Task: estimate the GFN1-xTB (tight binding) result for monoclinic Al6P2As3Sb [Cm, No. 8].
Answer: V/N 22.0 A^3/atom

Task: estimate the PBEsol result for tetragonal CuCo [P4/nmm, No. 129].
Answer: V/N 10.9 A^3/atom

Task: estimate the rev-vdW-DF2 result for rhombohedral AlGaNP [R3m, No. 160].
Answer: V/N 15.7 A^3/atom

Task: estimate the SevenNet-l3i5+D3(BJ) (machine-learned potential) result for trigonal aluminum antimonate [P3_221, No. 154].
Answer: V/N 14.8 A^3/atom

Task: estimate the PBE result for Co3SiP2 [Cmc21].
Answer: V/N 12.0 A^3/atom

Q: What does MACE-MPA-0+D3(BJ) (machine-learned potential) give for monoclinic Al6GaP7 [Cm, No. 8] (under biaxial strain of -2% in the (010) plane)?
A: The V/N is 19.7 A^3/atom.

Q: What does PBE give for monoclinic In3PAsSb [Cm, No. 8] (under biaxial strain of +2.4% in the (100) plane)?
A: The V/N is 32.1 A^3/atom.

Q: What does revPBE give for tetragonal lead titanate (-1.5% axial strain in the [110] direction)?
A: The V/N is 14.6 A^3/atom.
As measured, unstrained PbTiO3 (P4mm) has a volume of 12.68 Å³/atom (298 K, diffraction).